First-principles data

Task: estimate the DFT-r2SCAN result for NbAs (niobium arsenide) (I41md) ([100]–[001] shear strain: +5.4%).
Answer: average nearest-neighbor distance 2.601 angstrom, shortest bond length from As to its first coordination sphere 2.584 angstrom and longest As bond length in the first coordination shell 2.666 angstrom

Task: estimate the vdW-DF2 result for Cs3SO4Cl (P-43m) (remark: without LO-TO splitting).
Answer: top zone-centre optical mode 896 cm^-1

Q: What does DFT-PBEsol give for MgGa2Se4 (magnesium gallium selenide) (I-4)?
A: The theoretical band-gap energy is 1.9 eV.
When MgGa2Se4 (I-4) is measured, the band gap is 2.96 eV (defect chalcopyrite-like, tetragonal, powder, 300 K, UV-Vis-NIR diffuse reflectance).

Task: estimate the MACE-MPA-0 (machine-learned potential) result for KSrTlCl6 (P312).
Answer: minimum optical phonon frequency ω_min at the Γ point (imaginary modes negative) 40.67 cm^-1

Q: What does HSE06+D3(BJ) give for MgHg2Cl6 (C2/m)?
A: The V/N is 24 Å³ per atom.

Task: estimate the DFT-PBEsol result for MgGa2GeN4 (I-4).
Answer: electron effective mass 0.19 m_0

Q: What does DFT-PBEsol give for Nb4Mo3Pt (Pmmm) ((001) plane strained biaxially by +4.5%)?
A: The theoretical band-gap energy is 0.0 eV.

Q: What does DFT-HSE06 give for Sc4Al3N7 (R-3m)?
A: The theoretical band-gap energy is 1.2 eV.

Q: What does DFT-PBEsol give for Lu2AsBi (R-3m)?
A: The theoretical band-gap energy is 0.0 eV.

Task: estimate the rSCAN result for AgCu2Al4 (I4/mmm) (fixed RhCu2Al4 cell).
Answer: near-Fermi-level density of states (DOS, window half-width ≈ 0.2 eV) 0.249 states/eV per atom

Q: What does DFT-HSE06 give for NaTaO3 (sodium tantalate) (Cmmm)?
A: The theoretical smallest valence-to-conduction band gap at the same k-point is 4.444 eV.
Measurements on NaTaO3 (orthorhombic, Pnma) find a band gap of 4.1 eV (direct).

Task: estimate the CAM-B3LYP result for ordered In0.4Al0.6P0.2As0.8 (I-4m2) (at a pressure of 8 GPa).
Answer: theoretical smallest valence-to-conduction band gap at the same k-point 4.650 eV